DFT results

(001) CaNiGa4 surface (Pmma), 13.6 Å film by hybrid DFT (HSE06) (remark: doubtful) => work function 3.24 eV
YScSi3Ge3 (C2/m) by WC (remark: doubtful: it includes the strain energy of another functional's geometry) => formation energy -0.45 eV/atom
(010) PbSnS2 surface (Pmmn), 11.7 Å film by DFT-PBEsol => surface energy 0.16 J/m2
(100) CsLi2Sb surface (Pmmn), 14.3 Å film by HISS+SOC => electron affinity 2.06 eV
(110) IrRhNi2Al4 surface (P4/mmm), 10.4 Å film by N12 (remark: doubtful: it includes the strain energy of another functional's geometry) => surface energy 2.00 J/m2
zircon-type ScVO4 (I41/amd), Sn substituting for Sc, 1 in 6 by PBE0 => calculated widest gap near the Fermi level 3.264 eV, calculated gap between filled and empty levels 1.554 eV, net spin moment of the cell 1 μB, largest spin moment on one atom 0.186 μB [measured: undoped ScVO4 (I41/amd): optical gap 3.49 eV (77 K, lowest band of the luminescence excitation spectrum)]
Sb2SnSe5 (P1), neutral Sb vacancy (site 1 of 2), 32-atom cell, from the pure elements by r2SCAN+rVV10 => formation energy 1.53 eV
BaSr2Cu (R3m), neutral strontium-on-barium antisite defect (SrBa), 28-atom cell, from the pure elements by r2SCAN+rVV10 => formation energy 0.00 eV